Simulation summary

Within DFT-PBEsol, diamond (carbon) ((001) in-plane biaxial strain of -2%) is found to have a hole eff. mass (directional harmonic avg.) of 0.330 mₑ and an average in-plane stress (tensile positive) of -25.26 GPa. Experiment gives unstrained C (diamond, Fd-3m) a hole mass of 0.75 m_e (300 K, density-of-states).

ZnGeN2 [R-3m] (+2.4% biaxial strain in the (0001) plane) was studied in RPBE, where its average electron effective mass equals 0.64 mₑ.

Within DFT (r2SCAN), beta-Li3N [P63/mmc] is found to have a theoretical E_g^dir of 2.660 eV.

In₂NP [P3m1] was studied in PET-OMAD-S (machine-learned potential), where its elastic stiffness constant C44 equals 27.55 GPa, its Poisson's ratio (Hill) equals 0.317, its Vickers hardness (empirical model) equals 5.368 GPa, its v_L (polycrystal) equals 4.844 km s⁻¹, its transverse acoustic velocity v_T in polycrystalline form equals 2.509 km s⁻¹ and its Debye temperature derived from elastic moduli equals 307.1 K.

wolfram [Im3̄m] ((111) in-plane biaxial strain of -1%) was studied in EAM (force field), where its volume per atom equals 15 A^3/atom. Measurements on unstrained W (Im-3m) find a volume of 15.85 Å³/atom (diffraction).

Within DFT-PBE, antifluorite Mg2Ge [Fm-3m] is found to have a Poisson's ratio (Hill) of 0.175, a v_L (polycrystal) of 5.894 km s⁻¹, a transverse acoustic velocity v_T in polycrystalline form of 3.699 km s⁻¹ and a Debye temperature derived from elastic moduli of 432.3 K. As measured, it has a Debye temperature of 492 K (from elastic constants measured by sound velocities at 80-300 K).

Within Stillinger-Weber (force field), CdZn₂SeTe₂ [I4̄m2] is found to have a Hill shear modulus of 23.84 GPa, a Young's modulus E in the Hill approximation of 62.62 GPa, an elastic stiffness constant C11 of 81.68 GPa, an elastic stiffness constant C12 of 36.18 GPa, an elastic stiffness constant C13 of 45.97 GPa and an elastic stiffness constant C33 of 84.58 GPa.

Within DFT (LDA), lanthanum hexaboride [Pm3̄m] is found to have an electronic DOS in a window of about ±0.2 eV centered on the Fermi energy of 0.132 states/eV per atom.

CdZn₂Se₃ [I4̄m2] was studied in DFT-PBEsol, where its mass density equals 5.472 g/cm^3, its mean distance to the closest neighbouring atom equals 2.481 Å, its unit cell dimension a equals 4.079 Å, its c equals 17.51 Å and its mean bond length between the Se site and its 4 nearest neighbours equals 2.510 Å.

Within DFT-PBEsol, beta-AgI [P63mc] is found to have an E_f of -0.4 eV/atom. Experimentally, AgI (P63mc) has a formation enthalpy of -62 kJ/mol (hexagonal, 298 K).

Within DFT-PBE, NiB [Cmcm] is found to have an electronic DOS in a window of about ±0.2 eV centered on the Fermi energy of 0.304 states/eV per atom, an avg. Fermi velocity v_F of 4.345 10⁵ m/s, a directionally averaged bare plasma frequency of 4.785 eV and a direction-averaged ρλ of 11.21 10⁻¹⁶ Ω m².

Within DFT-PBE, dimagnesium silicide [Fm3̄m] (uniaxially strained by -3% along [001]) is found to have a theoretical VBM–CBM gap of 0.0 eV. As measured, unstrained Mg2Si (antifluorite, Fm-3m) has a band gap of 0.77 eV (0 K, indirect).